Benchmark for La11Mn3C18 (R-3)

Volume
- calculated, DFT (r2SCAN): 16.7 Å³/atom
- expt.: 16.83 Å³/atom (295 K, diffraction)